DFT results

In experiments on MnPd (P4/mmm), the volume is 14.84 Å³/atom (diffraction). With GGA-PBE, we obtain for MnPd (space group R$\bar{3}$m) (remark: not the ground state) an atomic volume of 15.2 Å³ per atom.

When unstrained Cs2TeCl6 (K2PtCl6 type, Fm-3m) is measured, the density is 3.5 g/cm³ (298 K, pycnometry in CCl4). With GGA-PBEsol, we obtain for vacancy-ordered double perovskite cesium hexachlorotellurate(IV) (+1% biaxial strain in the (001) plane) a density of 3.514 g/cm3, a mean distance to the closest neighbouring atom of 2.799 angstrom, a minimum first-shell distance around Cl of 2.542 angstrom, a largest Cl–ligand distance in the first coordination shell of 2.547 angstrom and an out-of-plane strain ε$_⊥$ for the (001) orientation of -0.846 %.

Calculations on Cs$_2$SnPbCl$_3$Br$_3$ (space group Pm) with LAK yield a harmonic average of the effective mass of holes over crystal directions of 0.240 m_e.

In experiments on AlN (P63mc), the shear modulus is 130 GPa. In experiments on AlN (hexagonal, P63mc), the Young's modulus is 350 GPa (ceramic, approximate). Calculations on aluminium nitride (space group Fm$\bar{3}$m) with MACE-MPA-0 (machine-learned potential) yield a G$_H$ of 222.4 GPa, a VRH Young's modulus of 514.0 GPa, a C$_{11}$ of 445.2 GPa, a C$_{12}$ of 150.5 GPa and a C$_{44}$ of 293.2 GPa.

Calculations on Y$_2$NiCoO$_6$ (space group P$\bar{6}$m2) with GGA-PBE (remark: not the ground state) yield a density of electronic states g(E) within roughly 0.2 eV on either side of the Fermi level of 0.716 states/eV per atom, a spin polarisation in the vicinity of the Fermi level of -68.34 % and a highest spin magnetic moment among all atomic sites of 1.735 Bohr magnetons.

With GGA-PBEsol, we obtain for HfZrTiN$_3$ (space group Imm2) (+1.5% uniaxial strain along [100]) a density of electronic states g(E) within roughly 0.2 eV on either side of the Fermi level of 0.375 states/eV per atom, a total energy per atom referenced to zero strain of 2.929 meV atom⁻¹ and a longitudinal stress in uniaxial tension (+) or compression (−) of 5.691 GPa.

Calculations on GeBi$_4$Te$_7$ (space group P$\bar{3}$m1) (+4.5% shear strain between [1-100] and [0001]) with rev-vdW-DF2 yield a mean distance to the closest neighbouring atom of 3.054 angstrom, a minimum first-shell distance around Ge of 2.983 angstrom and a largest Ge–ligand distance in the first coordination shell of 3.038 angstrom.

With rigid-ion Morse (force field), we obtain for Zr$_2$TiSiO$_8$ (space group I$\bar{4}$m2) (+2% biaxial strain in the (001) plane, other dimensions held) a total energy per atom referenced to zero strain of 15.91 meV atom⁻¹ and an average in-plane stress (tensile positive) of 10.37 GPa.